Ti in P6/mmm (+3% biaxial strain in the (10-10) plane, other dimensions held) was studied in PET-OMAD-S (machine-learned potential), where its lowest zone-center optical phonon frequency (negative if imaginary) equals 111.4 cm-1. rutile-type WO2 ((001) biaxial strain, ε = +1.2%) was studied in DFT (PBEsol) (remark: doubtful), where its DOS within ~0.2 eV of EF equals 0.237 states/eV per atom. Within DFT (PBE), TaNbP2O10 in Pm (remark: doubtful) is found to have a hole effective mass (harmonic mean over directions) of 2.567 m0. KYZr2O6 in Amm2 was studied in MACE-MPA-0+D3(BJ) (machine-learned potential) (remark: without LO-TO splitting), where its maximum zone-center phonon frequency (no LO-TO splitting) equals 786 cm-1. GeSiO4 in P21 (pressurized to 4 GPa) was studied in DFT (PBEsol) (remark: doubtful), where its hole effective mass (harmonic mean over directions) equals 3.089 m0. Within PET-OMAD-S (machine-learned potential), SnSi4C5 in I-4m2 is found to have a formation enthalpy of 0.0 eV/atom. Within DFT (PBE), BeCd2HgTe4 in Pm is found to have a shortest Hg nearest-neighbour distance of 2.849 Å and a distance from mercury to the furthest atom in its first coordination sphere of 2.872 Å. CsCl-type RbBr in Pm-3m (ε_[110] = +0.75%, uniaxial) was studied in DFT (PBE) (remark: without LO-TO splitting), where its maximum zone-center phonon frequency (no LO-TO splitting) equals 64 cm-1. In the lab, RbBr (Fm-3m) shows a highest zone-centre phonon of 88 cm⁻¹ (film, far-infrared transmission). Within r2SCAN meta-GGA, Ti2NbCo8Cu in Pmm2 (+2% biaxial strain in the (001) plane) (remark: doubtful) is found to have an E(ε) − E(0) of 10.20 meV atom⁻¹. Within DFT (PBE), MgZnO2 in R3m (+2.4% uniaxial strain along [11-20]) is found to have a low-frequency dielectric constant of 8. Within DFT (PBEsol), Mg3Zn5Te8 in Pm is found to have a CBM effective mass of 0.11 m0. corundum-type In2O3 (+2% biaxial strain in (0001), no Poisson relaxation) was studied in WC, where its calculated direct band gap equals 0.711 eV. In the lab, unstrained In2O3 (cubic, Ia-3) shows a band gap of 2.8 eV.